DFT results

| crystal | space group | method | average volume per atom [Å³/atom] | observed |
|---|---|---|---|---|
| ordered SbCl1.5I1.5 | P31m, No. 157 | PBE+D3(BJ) | 35.2 | - |
| chalcopyrite zinc tin diarsenide | - | r2SCAN | 25.3 | volume = 25.04 Å³/atom (diffraction) |
| HfTi2 | C2/m, No. 12 | PET-OMat-S (machine-learned potential) | 19.1 | - |
| BaSrCuO3 | Imm2, No. 44 | LDA | 15.0 | - |
| ThCr2Si2-type ScCo2Si2 | - | PET-OMat-S (machine-learned potential) | 13.7 | - |
| BaSr2Ti3O9 | P-3m1, No. 164 | LDA | 11.8 | - |
| wurtzite cadmium monoxide | - | AM05 | 16.4 | CdO (Fm-3m): volume = 12.94 Å³/atom (diffraction) |
| WMoN2 | Imm2 | PET-OMAD-S (machine-learned potential) | 10.0 | - |